Crystal & Symmetry & Case & Theory & Remark & Result & experiment \\
\hline
SrCaTi2O6 & Pmc21 & - & hybrid DFT (HSE06) & - & theoretical widest gap in the density of states around E$_F$ 3.868 eV; theoretical energy gap between occupied and unoccupied states 3.868 eV & - \\
MgCd$_3$Te$_4$ & P$\bar{4}$3m & $\mathrm{Ga_{Cd}}$, 1-in-12 replacement & hybrid DFT (HSE06) & - & theoretical widest gap in the density of states around E$_F$ 1.290 eV; highest spin moment of any atom 0.155 μ_B & - \\
NaMgLaTeO$_6$ & P2$_1$/m & - & hybrid DFT (HSE06) & - & theoretical widest gap in the density of states around E$_F$ 4.704 eV; theoretical energy gap between occupied and unoccupied states 4.704 eV & - \\
Rb$_2$KNbO$_4$ & I$\bar{4}$2m & neutral $\mathrm{v_{K}}$, cell size N$_{atoms}$ = 40 & hybrid DFT (HSE06) & - & theoretical widest gap in the density of states around E$_F$ 4.468 eV; theoretical energy gap between occupied and unoccupied states 0.081 eV; net spin magnetic moment per cell 1 μ_B; highest spin moment of any atom 0.135 μ_B & - \\
WAlO4 & C2/m & - & hybrid DFT (HSE06) & - & theoretical widest gap in the density of states around E$_F$ 2.341 eV; theoretical energy gap between occupied and unoccupied states 2.341 eV & - \\
Pb$_3$SnSe$_4$ & I4/mmm & - & PBE0+SOC & - & theoretical widest gap in the density of states around E$_F$ 0.544 eV; theoretical energy gap between occupied and unoccupied states 0.544 eV & - \\
LaScB$_2$O$_6$ & R$\bar{3}$ & $\mathrm{Ba_{La}}$, 1-in-4 replacement & HISS & - & theoretical widest gap in the density of states around E$_F$ 7.169 eV; theoretical energy gap between occupied and unoccupied states 0.000 eV; net spin magnetic moment per cell 1 μ_B; highest spin moment of any atom 0.082 μ_B & - \\
Pm2O3 & P-3m1 & - & DD-RSH-CAM & 4f levels left out & theoretical widest gap in the density of states around E$_F$ 6.189 eV; theoretical energy gap between occupied and unoccupied states 6.189 eV & - \\
BeCu$_2$I$_4$ & I$\bar{4}$2m & $\mathrm{Zn_{Cu}}$, 1-in-10 replacement & DD-r2SCANH & - & theoretical widest gap in the density of states around E$_F$ 1.932 eV; theoretical energy gap between occupied and unoccupied states 1.587 eV; net spin magnetic moment per cell 1 μ_B; highest spin moment of any atom 0.434 μ_B & - \\
AgAlSe$_2$ & P$\bar{4}$m2 & neutral $\mathrm{v_{Se}}$, cell size N$_{atoms}$ = 32 & DD-RSH-CAM & - & theoretical widest gap in the density of states around E$_F$ 1.947 eV; theoretical energy gap between occupied and unoccupied states 1.947 eV & undoped AgAlSe2 (I-42d): band gap 2.7 eV (powder, diffuse reflectance) \\
Na$_2$Li$_2$RuO$_4$ & C2/m & $\mathrm{Mg_{Li}}$, 1-in-6 replacement & DFT (PBEsol) & not the ground state & theoretical widest gap in the density of states around E$_F$ 0.397 eV; theoretical energy gap between occupied and unoccupied states 0.000 eV & - \\
CdSnGe$_2$O$_7$ & Imma & neutral $\mathrm{Sn_{Cd}}$, cell size N$_{atoms}$ = 44 & hybrid DFT (HSE06) & - & theoretical widest gap in the density of states around E$_F$ 1.490 eV; theoretical energy gap between occupied and unoccupied states 0.973 eV & - \\
Cd$_3$ZnSSe$_3$ & Pm & neutral $\mathrm{Zn_{Cd}}$ (site 3 of 3), cell size N$_{atoms}$ = 32 & hybrid DFT (HSE06) & - & theoretical widest gap in the density of states around E$_F$ 1.598 eV; theoretical energy gap between occupied and unoccupied states 1.598 eV & - \\
Mo2SSe2Te & P3m1 & - & DD-PBE0 & - & theoretical widest gap in the density of states around E$_F$ 0.788 eV; theoretical energy gap between occupied and unoccupied states 0.788 eV & - \\
arsenopyrite-type IrN$_2$ & - & $\mathrm{S_{N}}$ (site 1 of 2), 1-in-32 replacement & hybrid DFT (HSE06) & - & theoretical widest gap in the density of states around E$_F$ 0.632 eV; theoretical energy gap between occupied and unoccupied states 0.000 eV & - \\
In5Al2P7 & P1 & Cd substituting for In (site 3 of 5), 1 in 10 & hybrid DFT (HSE06) & - & theoretical widest gap in the density of states around E$_F$ 1.806 eV; theoretical energy gap between occupied and unoccupied states 0.000 eV & - \\
Bi$_3$InTe$_6$ & Cm & $\mathrm{Zr_{Bi}}$ (site 3 of 3), 1-in-9 replacement & HSE06+D3(BJ) & - & theoretical widest gap in the density of states around E$_F$ 0.548 eV; theoretical energy gap between occupied and unoccupied states 0.000 eV & - \\
CaY$_2$Se$_4$ & Imma & $\mathrm{P_{Se}}$ (4-fold site), 1-in-32 replacement & hybrid DFT (HSE06) & - & theoretical widest gap in the density of states around E$_F$ 1.389 eV; theoretical energy gap between occupied and unoccupied states 1.389 eV; net spin magnetic moment per cell 1 μ_B; highest spin moment of any atom 0.313 μ_B & - \\
In$_4$Ga$_2$As$_5$Sb & P2 & - & hybrid DFT (HSE06) & - & theoretical widest gap in the density of states around E$_F$ 0.402 eV; theoretical energy gap between occupied and unoccupied states 0.402 eV & - \\
Ga2O3 & R3m & - & DFT (PBEsol) & - & theoretical widest gap in the density of states around E$_F$ 1.931 eV; theoretical energy gap between occupied and unoccupied states 1.931 eV & Ga2O3 (beta (monoclinic), C2/m): band gap 4.7 eV (XPS O 1s energy loss) \\
ZnSiO$_3$ ilmenite & - & $\mathrm{Au_{Zn}}$, 1-in-8 replacement & hybrid DFT (HSE06) & - & theoretical widest gap in the density of states around E$_F$ 2.121 eV; theoretical energy gap between occupied and unoccupied states 1.552 eV; net spin magnetic moment per cell 1 μ_B; highest spin moment of any atom 0.602 μ_B & - \\
cinnabar-type HgSe & P3$_2$21 & - & DFT (r2SCAN) & - & theoretical widest gap in the density of states around E$_F$ 1.065 eV; theoretical energy gap between occupied and unoccupied states 1.065 eV & HgSe (F-43m): band gap 0.0 eV (zero-gap material) \\
ScBi$_2$AlO$_6$ & P2$_1$/c & $\mathrm{Si_{Bi}}$, 1-in-8 replacement & DFT (PBEsol) & - & theoretical widest gap in the density of states around E$_F$ 1.858 eV; theoretical energy gap between occupied and unoccupied states 0.323 eV & - \\
AgH2SO5 & P-1 & neutral H vacancy (site 1 of 2), 36-atom cell & DFT (r2SCAN) & doubtful: the cells may be in different spin or electronic states, so their differences needn't come from the stated change & theoretical widest gap in the density of states around E$_F$ 3.618 eV & - \\